Simulation summary

* vacancy-ordered double perovskite Cs2TeCl6 (Fm-3m): GGA-PBEsol computed width of the largest electronic gap close to EF 2.579 eV, computed occupied-unoccupied gap 2.579 eV [experiment: optical gap = 2.51 eV (powder, optical absorption edge)]
* Al6N5P (#157): HSE06 hybrid DFT computed width of the largest electronic gap close to EF 4.411 eV, computed occupied-unoccupied gap 4.411 eV
* chalcopyrite CuInTe2, Mn incorporated on the Cu sublattice, sublattice concentration 1/10: r2SCAN meta-GGA (remark: doubtful: the moment doesn't fit the electron count, so bands are partly filled on this k-mesh) computed width of the largest electronic gap close to EF 0.364 eV, computed occupied-unoccupied gap 0.000 eV [experiment: undoped CuInTe2 (I-42d): band gap = 0.95 eV]
* Cd3ZnS4 (Amm2), neutral Cd vacancy (site 1 of 2), 32-atom cell: HSE06 hybrid DFT (remark: doubtful: the run may have ended in a false, metastable or unconverged electronic or spin state) computed width of the largest electronic gap close to EF 1.793 eV, computed occupied-unoccupied gap 0.000 eV
* CuFeI4 (#5), Co incorporated on the Fe sublattice, sublattice concentration 1/6: HSE06 hybrid DFT computed width of the largest electronic gap close to EF 1.074 eV, net spin magnetic moment per cell 1 Bohr magnetons, maximum spin magnetic moment on a single atom 3.814 Bohr magnetons
* ZrO2 (Pca21), H substituting for O (4-fold site), 6.25% H: HSE06 hybrid DFT (remark: doubtful: a hybrid seldom loses a moment, so this one has probably kept a false state from its start) computed width of the largest electronic gap close to EF 4.452 eV, computed occupied-unoccupied gap 0.000 eV, net spin magnetic moment per cell 0.000 Bohr magnetons, maximum spin magnetic moment on a single atom 0.000 Bohr magnetons [experiment: undoped ZrO2 (P21/c): band gap = 5.5 eV]
* Mg2WO5 (Cmcm), F substituting for O (3-fold site), 1 in 30: HSE06 hybrid DFT computed width of the largest electronic gap close to EF 2.594 eV, computed occupied-unoccupied gap 1.448 eV, net spin magnetic moment per cell 1 Bohr magnetons, maximum spin magnetic moment on a single atom 0.442 Bohr magnetons
* Ba3SrTa2O9 (#164): LC-ωPBE computed width of the largest electronic gap close to EF 10.46 eV, computed occupied-unoccupied gap 10.46 eV
* Y3ScIn4N8 (#8), neutral O interstitial, 32-atom supercell: r2SCAN+rVV10 computed width of the largest electronic gap close to EF 1.627 eV, computed occupied-unoccupied gap 1.627 eV
* BaSnO3 (#123), neutral O monovacancy (site 1 of 2), -3% biaxial strain in the (001) plane, 30-atom supercell: r2SCAN+D3(BJ) computed width of the largest electronic gap close to EF 1.458 eV, computed occupied-unoccupied gap 1.458 eV [experiment: undoped BaSnO3 (perovskite, Pm-3m): band gap = 3.1 eV]
* CaGe2O5 (#55): r2SCAN meta-GGA computed width of the largest electronic gap close to EF 3.776 eV, computed occupied-unoccupied gap 3.776 eV
* CuAlSSe (#24), P incorporated on the S sublattice, sublattice concentration 1/8: r2SCAN meta-GGA computed width of the largest electronic gap close to EF 1.677 eV, computed occupied-unoccupied gap 0.077 eV
* WMoSeTe3, neutral W monovacancy in a sheet, 36-atom supercell: HISS computed width of the largest electronic gap close to EF 0.347 eV
* Cs2PdH2 (#58), neutral Pd monovacancy, 30-atom supercell: HSE06 hybrid DFT computed width of the largest electronic gap close to EF 2.691 eV, computed occupied-unoccupied gap 2.691 eV
* In2Al3BAs6 (#8): HSE06 hybrid DFT computed width of the largest electronic gap close to EF 1.083 eV, computed occupied-unoccupied gap 1.083 eV
* AgAlTe2 (I-42d): HSE06 hybrid DFT computed width of the largest electronic gap close to EF 2.110 eV, computed occupied-unoccupied gap 2.110 eV [experiment: band gap = 2.27 eV (chalcopyrite, direct)]
* SnZnSeTe, neutral Zn monovacancy in a sheet, 36-atom supercell: HISS computed width of the largest electronic gap close to EF 1.465 eV
* InGa2Te3, neutral Te vacancy (site 6 of 6) in a sheet, 36-atom cell: HSE03 computed width of the largest electronic gap close to EF 1.334 eV, computed occupied-unoccupied gap 1.334 eV
* Li2CrCl4 (#15): r2SCAN meta-GGA (remark: not the ground state) computed width of the largest electronic gap close to EF 1.269 eV, computed occupied-unoccupied gap 1.049 eV
* Ba2CdBi2 (#36), neutral Ba monovacancy (7-fold site), 30-atom supercell: HSE06 hybrid DFT computed width of the largest electronic gap close to EF 0.373 eV, computed occupied-unoccupied gap 0.000 eV
* high-pressure clinoenstatite (MgSiO3) (C2/c), Ag substituting for Si, 1 in 8: HSE06 hybrid DFT computed width of the largest electronic gap close to EF 3.911 eV, computed occupied-unoccupied gap 2.162 eV, net spin magnetic moment per cell 1 Bohr magnetons, maximum spin magnetic moment on a single atom 0.725 Bohr magnetons [experiment: undoped MgSiO3 (enstatite, Pbca): band gap = 8.8 eV (300 K, normal-incidence specular reflectance)]
* HfV2O7 (#205), Ge incorporated on the O sublattice (next to 2 V), sublattice concentration 1/28: DD-r2SCANH (remark: doubtful) computed width of the largest electronic gap close to EF 2.384 eV
* RbHgBiBr6 (#149): GGA-PBEsol computed width of the largest electronic gap close to EF 2.466 eV, computed occupied-unoccupied gap 2.466 eV
* MgAl2Se4 (#121), Cl incorporated on the Se sublattice, sublattice concentration 1/20: DFT-LDA computed width of the largest electronic gap close to EF 1.662 eV, computed occupied-unoccupied gap 0.000 eV